Ba3Y4O9 (R3): theory against experiment

### Lattice constant a
| source | value | notes |
|---|---|---|
| GGA-PBEsol | 6.046 Å | calculated |
| HSE | 6.077 Å | calculated |
| r²SCAN | 6.096 Å | calculated |
| expt. | 6.11 Å | 293 K, X-ray and neutron powder diffraction |

### Band gap
| source | value | notes |
|---|---|---|
| r²SCAN | 4.24 eV | calculated |
| GW (G0W0@r2SCAN) | 4.80 eV | calculated |
| AM05 | 3.52 eV | calculated |
| evGW0@PBEsol | 5.07 eV | calculated |
| HSE | 5.12 eV | calculated |
| DFT-LDA | 3.39 eV | calculated |
| evGW@r2SCAN | 5.15 eV | calculated |
| DD-RSH-CAM | 6.41 eV | calculated |
| DD-RSH-CAM with spin-orbit coupling | 6.42 eV | calculated |
| GGA-PBEsol | 3.43 eV | calculated |
| TASK | 5.45 eV | calculated |
| GAM | 3.36 eV | calculated |
| GGA-PBE | 3.70 eV | calculated |
| HLE17 | 4.82 eV | calculated |
| expt. | 5.59 eV | powder, diffuse reflectance |

### Lattice constant c
| source | value | notes |
|---|---|---|
| GGA-PBEsol | 25.28 Å | calculated |
| r²SCAN | 25.44 Å | calculated |
| HSE | 25.4 Å | calculated |
| expt. | 25.187 Å | 293 K, X-ray and neutron powder diffraction |